| crystal | symmetry | case | functional | remark | result | measured |
|---|---|---|---|---|---|---|
| C8H6O2 | P21/c | - | DFT-PBEsol | doubtful: it includes the strain energy of another functional's geometry | formation energy from the elements -0.14 eV/atom | - |
| hexagonal SbSeBr | P6$_{3}$mc | at the lattice parameters of SbSeCl | rev-vdW-DF2 | - | elastic constant C$_{33}$ 53.22 GPa; elastic constant C$_{44}$ 20.56 GPa; Poisson's ratio (Hill) 0.299 | - |
| trigonal ZrVS$_{4}$ | P$\bar{3}$m1 | - | r²SCAN+D3(BJ)-ATM | - | magnetic moment per atom 0.17 μ_B/atom | - |
| orthorhombic Zr$_{2}$VRh$_{3}$ | Immm | - | BEEF-vdW | doubtful: it includes the strain energy of another functional's geometry | formation energy from the elements -0.59 eV/atom | - |
| trigonal Ge$_{2}$Bi$_{2}$S$_{5}$ | P$\bar{3}$m1 | - | rev-vdW-DF2 | - | median optical transition energy E$_{med}$ 2.623 eV | - |
| triclinic Lu$_{2}$ScAuO$_{6}$ | P$\bar{1}$ | - | DFT-r2SCAN | - | formation energy from the elements -3.00 eV/atom | - |
| hexagonal Sc$_{5}$Ge$_{3}$ | P6$_{3}$/mcm | biaxially strained by +1.5% in the (0001) plane | MS0 | doubtful: the average over energy may be far from the value at the Fermi level itself, and can even change the other way | density of states within about 0.4 eV of the Fermi energy 0.586 states/eV per atom | - |
| monoclinic TiSiGe | P2/c | biaxially strained by -1.5% in the (010) plane | DFT-PBEsol | - | density of states within about 0.4 eV of the Fermi energy 0.369 states/eV per atom; strain energy 6.754 meV per atom; mean in-plane stress σ$_{∥}$ (positive = tensile) -5.099 GPa | - |
| monoclinic Sn$_{4}$Ge$_{2}$Se$_{3}$Te$_{3}$ | P2/m | under 2 GPa | PET-OMat-S (machine-learned potential) | - | atomic volume 27.2 Å3/atom | - |
| hexagonal MnCoGe | P6$_{3}$/mmc | -1.5% uniaxial strain parallel to [11$\bar{2}$0] | DFT-PBEsol | - | lattice constant c 5.030 Å; theoretical density 8.864 g/cm³; mean nearest-neighbor separation 2.376 Å; shortest Co–X distance (X in the first shell) 2.306 Å; distance from cobalt to the furthest atom in its first coordination sphere 2.656 Å; ⟨ε$_{⊥}$⟩ 0.464 % | MnCoGe (hexagonal Ni2In-type, P63/mmc): a = 4.087, c = 5.316 Å (X-ray diffraction) |
| tetragonal SrEu$_{4}$Ag$_{5}$ | P4/mmm | - | DFT-HSE06 | doubtful | density of states within about 0.2 eV of the Fermi energy 0.554 states/eV per atom | - |
| Ba2CuO3 | Immm | - | DFT-r2SCAN | - | unit-cell parameter a 3.797 Å; cell parameter along the b axis 4.117 Å; lattice constant c 13.07 Å; theoretical density 6.278 g/cm³; mean nearest-neighbor separation 2.200 Å; shortest Cu–X distance (X in the first shell) 1.923 Å | - |
| rhombohedral Mo$_{3}$Co$_{2}$Cu$_{3}$ | R32 | - | vdW-DF-cx | doubtful: it includes the strain energy of another functional's geometry | formation energy from the elements 0.34 eV/atom | - |
| trigonal Sr$_{2}$TeI$_{2}$ | P$\bar{3}$m1 | - | PBEsol+D3(BJ) | - | atomic volume 38.6 Å3/atom | - |
| tetragonal FeNi$_{3}$Cu$_{4}$ | I4/mmm | under 15 GPa | DFT-PBEsol | - | magnetic moment per atom 0.45 μ_B/atom | - |
| C2H8IN | C2/m | at 1.5 GPa | r²SCAN+D3(BJ) | without LO-TO splitting | maximum zone-center phonon frequency (no LO-TO splitting) 3164 cm^-1 | - |